DFT results

We ran PBEsol on a 2D form of BiSbSeTe2 and found that its E_vac − E_VBM is 5.1 eV.
We ran r2SCAN on L12 AgCu3 and found that its electronic density of states near the Fermi level (within about 0.4 eV) is 0.298 states/eV per atom, its modulus of rigidity (Hill average) is 48.79 GPa, its polycrystalline Young's modulus (Hill) is 131.4 GPa, its enthalpy of mixing ΔH_mix with respect to pure Fm-3m silver and Fm-3m copper is 101.2 meV per atom, its ν (Hill average) is 0.347 and its polycrystalline longitudinal sound velocity is 4.659 km s⁻¹.
We ran r2SCAN on beta-copper(I) gallium oxide and found that its calculated electronic band gap is 0.3 eV. Experimentally, it has a band gap of 1.47 eV (powder, diffuse reflectance absorption edge).
When a Ge-on-Ga substitution (Ge_Ga) (next to 1 Ga and 3 S) in Ga2SeS (P-6m2) (sublattice concentration 1/16) is calculated with PBE+D3(BJ), the unit-cell edge length a is 3.713 angstrom, the c-axis lattice parameter is 15.64 angstrom, the ⟨d⟩ from the doped site to its 4 NNs is 2.474 angstrom and the change in cell volume per atom is 0.696 %.
We ran PBEsol on O substituting for H in KRbH2 (P4/mmm) (5% O) (remark: doubtful: the moment doesn't fit the electron count, so bands are partly filled on this k-mesh) and found that its total spin magnetic moment of the cell is 0.555 Bohr magnetons and its largest single-site spin moment (m_max) is 0.135 Bohr magnetons.
When CsCl-type FeAl(110) surface (8.0 Å slab) is calculated with PBE, the work function φ is 4.5 eV.
When fluorite-type strontium dichloride(110) surface (Fm-3m) (12.2 Å slab) is calculated with SCAN, the E_vac − E_VBM is 6.4 eV.
We ran PBEsol on a neutral Si interstitial in Ge3Si5 (Pm) (32-atom cell, Ge-rich) and found that its formation energy E_f is 3.2 eV.